First-principles data

| Compound | Symmetry | Case | Method | Remark | Result | measured |
|---|---|---|---|---|---|---|
| PbSnO3 | Pm-3m | on the lattice of PbTiO3 | LDA+U | - | effective mass of electrons 0.28 m_0 | - |
| ordered CdS0.25Se0.5Te0.25 | I-42m | - | DFT-r2SCAN | - | direction-averaged hole mass m_h (harmonic mean) 0.262 m_0 | - |
| Mo12Al3Ir | Fm-3 | - | DFT-PBEsol | - | average DOS within approximately ±0.4 eV of the Fermi level 0.707 states/eV per atom | - |
| Lu2S3 | R-3m | same cell size and shape as Sc2S3 | r2SCAN+D3(BJ) | - | threshold energy for strong absorption (10 per micrometer) 2.917 eV; optical reflectivity at a wavelength of 589 nm 23.51 %; optical constant n at 589 nm 2.883; extinction coefficient k at 589 nm 0.000; optical constant n at 193 nm 2.098; extinction coefficient k at 193 nm 1.366 | - |
| BaSrCaFeSe6 | P42/mmc | - | DFT-PBEsol | - | formation energy -1.04 eV per atom | - |
| Si | C2/m | +1.2% biaxial strain in the (010) plane | GFN1-xTB (tight binding) | without LO-TO splitting | highest-frequency Γ mode without LO–TO splitting 448 cm^-1 | unstrained Si (diamond, Fd-3m): highest zone-centre phonon 520.2 cm⁻¹ (single crystal, 298 K, Raman scattering) |
| ordered Rb1.5K0.5ZnPb | Pm | (001) biaxial strain, ε = -2.25% | DFT-PBEsol | - | volume 37.6 A^3/atom | - |
| Ba2SrTi3O9 | Cm | - | rigid-ion Morse (force field) | doubtful | bulk elastic modulus 164 GPa | - |
| MgIn2SnN4 | Pmm2 | - | DFT-HSE06 | - | volume 14.0 A^3/atom | - |
| AuZn2Ag | P4/mmm | - | PBEsol+D3(BJ) | - | average DOS within approximately ±0.2 eV of the Fermi level 0.230 states/eV per atom; mean Fermi velocity ⟨v_F⟩ 13.37 10⁵ m/s | - |
| Co2PdCu2 | C2/m | - | DFT-r2SCAN | - | magnetic moment per atom 0.76 Bohr magnetons per atom | - |
| Ti4Ga3Al | Pmm2 | on the lattice of Zr4Ga3Al | DFT-r2SCAN | - | θ_D from the mean sound velocity 363.3 K | - |
| Zr2TiPtS8 | P2/m | [010] axis strained by +3.6%, remaining dimensions unchanged | HSE06+D3 | - | theoretical E_g 1.21 eV | - |
| ZnInPS | R3m | - | DFT-HSE06 | - | theoretical lowest direct bandgap 1.701 eV; direction-averaged hole mass m_h (harmonic mean) 0.261 m_0 | - |
| Rb2Pt3S4 | Fmmm | (001) biaxial strain, ε = -1% | DFT-PBEsol | - | volume 24.4 A^3/atom | unstrained Rb2Pt3S4 (Fmmm): volume 25.59 Å³/atom (diffraction) |
| ordered In0.5Al0.5Se0.25S0.75 | Cm | Cm ordered phase, 40% dissimilar pairs | DFT-PBEsol | - | average DOS within approximately ±0.4 eV of the Fermi level 0.075 states/eV per atom | - |
| KInSe2 | R-3m | - | SevenNet-l3i5 (machine-learned potential) | without LO-TO splitting | highest-frequency Γ mode without LO–TO splitting 157 cm^-1 | - |
| ordered PbMgS0.5Se1.5 | P4mm | external pressure of 3 GPa | DFT-HSE06 | - | unit cell dimension a 4.076 Å; lattice constant c 11.29 Å; calculated density 6.479 g/cc; ⟨d_NN⟩ 2.653 Å; shortest bond length from S to its first coordination sphere 2.515 Å; maximum distance from S to its first-shell neighbors 2.515 Å | - |
| Ti3Ni2Cu2Al | Pmm2 | - | PET-OMat-S (machine-learned potential) | - | bulk elastic modulus 136 GPa | - |
| Cd5Be3S7Te | Cm | - | DFT-HSE06 | - | theoretical E_g 2.36 eV | - |
| rhombohedral graphite (C) | R-3m | -2% uniaxial strain along [0001] | TASK | - | optical reflectivity at a wavelength of 589 nm 26.53 %; optical constant n at 589 nm 2.448; extinction coefficient k at 589 nm 1.200; optical constant n at 193 nm 0.814; extinction coefficient k at 193 nm 0.920 | unstrained C (diamond, Fd-3m): refractive index 2.42 (at 514.5 nm) |
| WSTe | F-43m | - | DFT-HSE06 | - | theoretical E_g 0.00 eV | - |
| NaMg2AlSe4 | I-42m | - | DFT-PBEsol | doubtful | direction-averaged hole mass m_h (harmonic mean) 0.529 m_0 | - |
| Hf3B2 | P4/mbm | - | DFT-r2SCAN | - | C33 257.2 GPa; C44 127.7 GPa; Hill-averaged Poisson ratio 0.253; polycrystalline longitudinal sound velocity 4.848 km s⁻¹; v_t (polycrystal) 2.788 km s⁻¹; θ_D from the mean sound velocity 377.7 K | - |